## Sr2Ag3In [#8]
GAM results
volume: 29.9 A^3/atom

## YFe2GeSi [I4mm]
rMS-RPBEl results
remark: doubtful
volume: 15.4 A^3/atom

## RhCu2Ga [#123]
OFR2 results
volume: 12.5 A^3/atom

## Al4AsSe3 [#139]
GGA-PBEsol results
volume: 19.1 A^3/atom

## ordered Sc2In0.5Al0.5 [#187]
GGA-PBEsol results
volume: 21.5 A^3/atom

## KLi2Sb [#166]
PET-OMAD-S+D3(BJ) (machine-learned potential) results
volume: 24.4 A^3/atom

## CsKAgSb [#40]
LAK results
volume: 40.7 A^3/atom

## Be3Hg2ZnS6 [P3m1], -2.4% biaxial strain in the (0001) plane
r²SCAN results
volume: 18.0 A^3/atom

## Lu2PdAl6 [#164]
r²SCAN results
volume: 18.2 A^3/atom

## CuPS3 [#136], under 6 GPa pressure
r²SCAN results
volume: 18.1 A^3/atom

## Al2WO6 [P-31m]
r²SCAN results
volume: 9.3 A^3/atom

## Au5Zn [P2/m]
r²SCAN results
volume: 17.0 A^3/atom

## ZrTiGe2Sb2 [P4mm]
PET-MAD-S 1.6 (machine-learned potential) results
volume: 20.0 A^3/atom

## Mg2HgZn2Te5 [#160], under 0.5 GPa pressure
GGA-PBEsol results
volume: 31.0 A^3/atom

## Ba2MgCdAu4Zn2 [#21]
vdW-DF results
volume: 26.5 A^3/atom

## In3Al2P4Sb [#44], +1.6% uniaxial strain parallel to [100]
GGA-PBEsol results
volume: 25.0 A^3/atom

## Pd, -0.8% uniaxial strain parallel to [111]
BLYP results
volume: 16.2 A^3/atom
experiment: unstrained Pd (Fm-3m): volume 14.71 Å³/atom (diffraction)

## wurtzite GaAs
PET-MAD-S 1.6 (machine-learned potential) results
volume: 22.8 A^3/atom
experiment: GaAs (F-43m): volume 22.59 Å³/atom (diffraction)

## V2O5 [P-1], -1% uniaxial strain along [100]
rVV10 results
volume: 13.1 A^3/atom
experiment: unstrained V2O5 (Pmmn): volume 12.65 Å³/atom (diffraction)

## NaGdSe2 [R-3m]
MACE-MPA-0 (machine-learned potential) results
volume: 26.7 A^3/atom

## Mo6AgNi [#200]
MS1 results
volume: 15.0 A^3/atom

## Y6CN2O3 [#12]
HSE results
volume: 14.4 A^3/atom

## Lu2Te3 [#11]
GGA-PBEsol results
volume: 31.9 A^3/atom

## SrZn2F6 [P-31m]
SOGGA results
volume: 14.1 A^3/atom